First-principles data

O5V2 (C2/m); r2SCAN; mean atomic volume 13 Å^3/atom; vs lab value: volume = 12.42 Å³/atom (diffraction)